First-principles data

Task: estimate the PET-OMat-S (machine-learned potential) result for Ni₈CO [P4/mmm] (+1% [001] uniaxial strain).
Answer: volume 11.2 A^3/atom

Task: estimate the DFT (r2SCAN) result for alpha-Ti (pressure: 4 GPa).
Answer: volume 16.7 A^3/atom
In experiments on Ti (P63/mmc) at ambient pressure, the volume is 17.64 Å³/atom (diffraction).